crystal & symmetry & system & theory & remark & result & measured \\
\hline
SrCaP$_2$ & P$\bar{6}$2m, hexagonal & - & the study of doping limits (r2SCAN, against HSE06's band edges) & - & n-type doping limit below the CBM -0.33 eV & - \\
ThTi$_2$O$_6$ & C2/c, monoclinic & - & HSE06 & - & volume 12 Å^3/atom & volume 12.11 Å³/atom (diffraction) \\
Li4Ag3 & Immm & - & r2SCAN & - & theoretical density 5.23 g/cm3; energy relative to competing phases 11 meV/atom; E$_{coh}$ 2.28 eV/atom; Fermi-level density of states 0.31 per eV per atom & - \\
Ga$_2$SiS(2 1 1) surface & I$\bar{4}$2d, tetragonal & - & r2SCAN & - & specific surface energy 0.8 J/m^2 & - \\
MgTa$_2$N$_3$(21$\bar{3}$0) surface & P6$_3$/mcm, hexagonal & - & r2SCAN & - & work function φ 3.4 eV & - \\
Ta5Os & C2/m & (101) surface & r2SCAN & - & specific surface energy 2.8 J/m^2 & - \\
Hf$_2$Co$_2$Zn(1 1 2) surface & Immm, orthorhombic & - & r2SCAN & - & specific surface energy 2.0 J/m^2 & - \\
LiHf2Al3 & R-3m & - & r2SCAN & - & mean E$_{vac}$ for a set of vacancies 2.14 eV & - \\
Gd3GaO6 & Cmc21 & - & r2SCAN+rVV10, with faces that a learned potential relaxed and DFT didn't & - & nanoparticle formation energy ΔE$_f$ at a size of 5 nm, using slab models relaxed only with a machine-learned interatomic potential -3.258 eV/atom & - \\
gamma-FeO(OH) & Cmc2$_1$, orthorhombic & - & r2SCAN+U+rVV10 & - & max. atomic moment 3.97 μ_B; magnetisation μ$_{0M}$ 0.00 T; energy gain of the FM state over the most stable alternative spin configuration -106 meV per magnetic atom & FeO(OH) (α (goethite), Pnma): ordered moment 4 μB (for Fe); FeO(OH) (goethite, Pnma): saturation magnetisation 0.0025 T (weak moment from uncompensated spins at vacancies) \\
PdTe(1 0 0) surface & P4$_2$/m, tetragonal & - & r2SCAN+rVV10 & perhaps lowered by a distortion & specific surface energy 0.8 J/m^2 & - \\
Mg2CdZnO4 & I-42m & - & r2SCAN & - & calculated E$_{gap}$ 1.9 eV & - \\
ZnTe & - & against: water & G₀W₀@r2SCAN & - & bandgap calculated with G0W0 2.65 eV & band gap 2.26 eV (298 K) \\
CdZnGe$_2$P$_4$ & I$\bar{4}$, tetragonal & point defect $\mathrm{Al_{Ge}}$ & a hydrogen-like model (on r2SCAN's band mass) & a hydrogen-like estimate & acceptor CTL w.r.t. VBM 0.03 eV; deepest defect energy level (above the VBM or below the CBM, whichever is closer) 0.03 eV & - \\
Sc$_2$Hf$_3$BN$_4$ & C2/m, monoclinic & - & r2SCAN & - & net magnetic moment μ 0.0 Bohr magnetons per atom & - \\
spinel CoGa$_2$O$_4$ & - & gap: HSE06, wavelength: 589, thickness: 500 & an independent-particle absorption spectrum (r2SCAN, shifted to HSE06's gap) & - & calculated energy of the absorption threshold above the fundamental gap 0.49 eV; 589 nm refractive index 1.93; refractive-index anisotropy at 589 nm 0.000 & refractive index 1.98 (spinel, single crystal, at 800 nm, ellipsometry) \\
V2Rh5Ge & Pbam & (100) surface & r2SCAN & - & specific surface energy 2.2 J/m^2 & - \\
ZnInPSe & R3m & - & HSE06 & - & calculated E$_{gap}$ 1.8 eV & - \\
Rh2Si & Pnma & temperature: 1600 & PET-MAD, by classical dynamics & - & mean linear thermal expansion coefficient from 300 to 1600 K by molecular dynamics with a universal interatomic potential 12.5 10⁻⁶/K & - \\
YScO$_3$ & Pnma, orthorhombic & - & HSE06 & - & volume 12 Å^3/atom & - \\
Mg$_2$HgTe$_3$(0 1 0) surface & Cc, monoclinic & - & RPBE & on (010), next to Hg and Te & activation barrier E$_a$ for dissociating gaseous H$_2$ on the surface, calculated with the RPBE functional 1.29 eV; E$_{TS}$ for H$_2$ dissociation in RPBE 1.29 eV; E$_{ads}$(dissociated H$_2$, adjacent fragments, RPBE) 0.95 eV & - \\
Ca$_3$Al$_3$N$_5$ & P$\bar{1}$, triclinic & - & r2SCAN & - & theoretical density 3.10 g/cm3; energy relative to competing phases -6 meV/atom; E$_{coh}$ 5.12 eV/atom & - \\
HgZn$_3$Te$_4$ & Pmn2$_1$, orthorhombic & - & r2SCAN & - & theoretical density 6.25 g/cm3; energy relative to competing phases 10 meV/atom; E$_{coh}$ 2.21 eV/atom & - \\
SnMoO4 & I41md & - & r2SCAN & - & degree of elongation of the equilibrium particle shape 1.02; degree of flatness of the equilibrium particle shape 1; surface area fraction of the dominant form on the equilibrium crystal shape 62 %; average surface energy of the equilibrium crystal shape 0.87 J/m^2; E$_f$ of a 5 nm nanoparticle -1.833 eV/atom & - \\